SevenNet-0 (machine-learned potential) predicts that Ti2Nb2C3N (R-3m) has a bulk modulus of 283 GPa. GFN1-xTB (tight binding) predicts that GeSi8C (Cm) has a bulk modulus of 93 GPa. PET-OMat-S (machine-learned potential) predicts that La<sub>2</sub>Cu<sub>5</sub>Au (Amm2) has a bulk modulus of 76 GPa. PET-OMAD-S (machine-learned potential) gives Ru2PtGa3 (P4/mmm) a bulk modulus of 196 GPa. PET-OMat-S (machine-learned potential) predicts that NaRhS2 (P-3m1) has a bulk modulus of 68 GPa. PET-OMat-S (machine-learned potential) gives Fe<sub>3</sub>Pd<sub>5</sub> (Cmmm) a bulk modulus of 96 GPa. PET-OMat-S (machine-learned potential) gives AuCu<sub>4</sub> (Immm) a bulk modulus of 141 GPa. r2SCAN meta-GGA gives Fe<sub>7</sub>InC<sub>2</sub> (Fm-3m) a bulk modulus of 168 GPa. DFT (PBEsol) predicts that MgHgZnTe3 (Cm) has a bulk modulus of 42 GPa. DFT (PBEsol) predicts that VMo<sub>4</sub>Ge<sub>3</sub> (I4/mcm) has a bulk modulus of 229 GPa. DFT (PBEsol) predicts that Al<sub>2</sub>SSe<sub>2</sub> (Imm2) has a bulk modulus of 31 GPa. WC predicts that Po3Se (Im-3m) has a bulk modulus of 57 GPa. MACE-MPA-0 (machine-learned potential) gives Ti<sub>2</sub>Co<sub>3</sub>IrPt<sub>2</sub> (C2/m) a bulk modulus of 241 GPa. MACE-MPA-0 (machine-learned potential) gives Y<sub>2</sub>Ge<sub>3</sub>N<sub>4</sub>O<sub>3</sub> (P-42<sub>1</sub>m) a bulk modulus of 135 GPa. DFT (PBEsol) gives PtPdAgB (R3m) a bulk modulus of 151 GPa. PET-OMAD-S (machine-learned potential) predicts that GaAl<sub>2</sub>P<sub>3</sub> (Cc) has a bulk modulus of 81 GPa. PET-OMat-S (machine-learned potential) gives ordered Y<sub>2</sub>NiSi<sub>0.5</sub>Ge<sub>1.5</sub> (Cm) a bulk modulus of 92 GPa. r2SCAN meta-GGA gives L10 AuCu a bulk modulus of 158 GPa. When AuCu (alloy, Fm-3m) is measured, the bulk modulus is 163 GPa ((C11+2C12)/3 from measured elastic constants). DFT (PBEsol) gives K<sub>2</sub>TiF<sub>5</sub> (Immm) a bulk modulus of 40 GPa. MACE-MPA-0+D3(BJ) (machine-learned potential) predicts that Y<sub>3</sub>TaO<sub>7</sub> (C222<sub>1</sub>) has a bulk modulus of 142 GPa. EAM (force field) gives AgCu (R-3m) a bulk modulus of 111 GPa. DFT (PBEsol) predicts that ordered ZnTe<sub>0.25</sub>S<sub>0.25</sub>Se<sub>0.5</sub> (Pm) has a bulk modulus of 62 GPa. MACE-MPA-0 (machine-learned potential) gives MgAl<sub>2</sub>HfO<sub>6</sub> (R3) a bulk modulus of 168 GPa. PET-OMat-S (machine-learned potential) gives PtGaSi (P4/nmm) a bulk modulus of 106 GPa. DFT (PBEsol) predicts that YCuAs2 (I4/mmm) has a bulk modulus of 100 GPa. PET-OMat-S (machine-learned potential) gives Ni2CuAl2 (R3m) a bulk modulus of 134 GPa. DFT (PBEsol) gives Ca<sub>2</sub>ZrPbO<sub>6</sub> (R3) a bulk modulus of 136 GPa. rVV10 gives RhTeBr (C2/m) a bulk modulus of 38 GPa. DFT (PBEsol) gives CdS (P4<sub>2</sub>/mnm) a bulk modulus of 56 GPa. In experiments on CdS (P63mc), the bulk modulus is 64.3 GPa. EAM (force field) predicts that ZrAuCu<sub>3</sub>Ni (R3m) has a bulk modulus of 149 GPa. DFT (PBEsol) gives TaRh2Ga (P4/mmm) a bulk modulus of 241 GPa. PET-OMat-S (machine-learned potential) predicts that ordered Ba<sub>0.75</sub>Sr<sub>0.25</sub>Ir (Pm) has a bulk modulus of 53 GPa.